Within optB88-vdW, tetragonal AuPt₂Zn in P4/mmm (remark: without LO-TO splitting) is found to have an ω_max(Γ) of 178 cm⁻¹.

delta-Al₃Ni₂ in P-3m1 was studied in r2SCAN, where its DOS near EF (about ±0.4 eV) equals 0.261 states/eV per atom and its highest zone-center phonon frequency of the computed cell equals 389.1 cm⁻¹.

Cs2SrMgBr6 in Fm-3m was studied in PBEsol, where its ν (Hill average) equals 0.294, its longitudinal sound speed in the polycrystalline material equals 3.060 km s⁻¹, its transverse wave speed cT in a polycrystalline solid equals 1.652 km s⁻¹ and its θD from elastic constants equals 167.8 K.

Within LAK, hexagonal delafossite CuO₂Y (ε_biax = +1.6% in the (10-10) plane, all other strains zero) is found to have a computed minimum direct energy gap of 3.096 eV.

Within HSE06, monoclinic BiIn₂SbTe₆ in Pm is found to have a computed energy gap of 0.40 eV.

tetragonal Al₂CuNi in P4/mmm was studied in HSE06, where its computed energy gap equals 0.00 eV.

Within PET-OMat-S (machine-learned potential), rhombohedral C₃MoTa₂W in R3m is found to have a mean atomic volume of 11.9 A^3/atom.

orthorhombic B₄Nb₂Ti in Immm was studied in r2SCAN, where its electron-phonon resistivity at 300 K equals 9.6 μΩ cm.

Within PBEsol, cubic Al₂Ni in Fm-3m is found to have an electron-phonon resistivity at 300 K of 5.1 μΩ cm.

Within LDA, tetragonal Rh₂TiY in P4/mmm is found to have a computed energy gap of 0.00 eV.

Within r2SCAN+SOC, monoclinic Ag₃AlLa₂ in Cm is found to have an E_f of -0.36 eV/atom.

α-V2O5 in Pmmn (+1% biaxial strain in the (001) plane) was studied in HSE06+BSE, where its binding energy E_bind of the lowest momentum-direct exciton equals 1.186 eV and its excitation energy of the lowest-lying bright excitonic state equals 2.899 eV.

Within r2SCAN, CuGaCl4 in I-4 is found to have a mean atomic volume of 25.2 A^3/atom. Measurements on CuGaCl4 (P-42c) find a volume of 24.90 Å³/atom (288 K, diffraction).

Within PET-OMat-S (machine-learned potential), AlAs (-0.75% (110) biaxial strain) is found to have a direction-averaged lattice contribution to the thermal conductivity at 300 K of 75.92 W/mK and a mean phonon thermal conductivity κph at 300 K, excluding phonon-isotope scattering of 75.92 W/mK. In the lab, unstrained AlAs (F-43m) shows a thermal conductivity of 91 W/(m K) (300 K, handbook value).

Within GAM, cristobalite-type AlO₄P in I-4 (uniaxially strained by +2.25% along [100]) is found to have a strain energy Es of 0.595 meV/atom and a uniaxial stress (tension positive) of 1.241 GPa.

Within r2SCAN, MgO₃Ti perovskite in Pnma (remark: without LO-TO splitting) is found to have an ω_max(Γ) of 793 cm⁻¹. In experiments on MgO3Ti (R-3), the highest zone-centre phonon is 714 cm⁻¹ (powder, 293 K, Raman spectroscopy).

MoIrZn in P4mm was studied in r2SCAN, where its phonon-limited in-plane resistivity ρab at 300 K equals 14.34 μΩ cm, its e-ph resistivity at 300 K (I ∥ c) equals 32.21 μΩ cm, its total EPC strength λ equals 0.499 and its 300 K electron mean free path equals 9.724 nm.

Within PBEsol, monoclinic C₂O₂Rb in C2/m (in the unit cell of CsC₂O₂) (remark: without LO-TO splitting) is found to have an ω_max(Γ) of 1764 cm⁻¹.

trigonal C₄Ge₂Si₅Ta in P3m1 was studied in HSEsol, where its DOS near EF (about ±0.4 eV) equals 0.229 states/eV per atom.

PbB2S3F2 in P31m was studied in r2SCAN+rVV10 (remark: doubtful), where its electron band mass equals 0.94 mₑ.

Within PBEsol, orthorhombic N₂ScV₂ in Immm is found to have an electron-phonon resistivity at 300 K of 21.0 μΩ cm.

Within MACE-MPA-0 (machine-learned potential), trigonal Br₂ClK₃ in P-3m1 is found to have a mean atomic volume of 35.9 A^3/atom.

hexagonal P₄TaVW₂ in P-6m2 was studied in PBEsol, where its E_f equals -0.75 eV/atom.

orthorhombic MgS₄Zn₃ in Pmm2 was studied in DD-PBE0, where its computed energy gap equals 3.89 eV. In the lab, Zn0.75Mg0.25S (alloy, P63mc) shows a band gap of 3.95 eV (film, 300 K, optical transmission).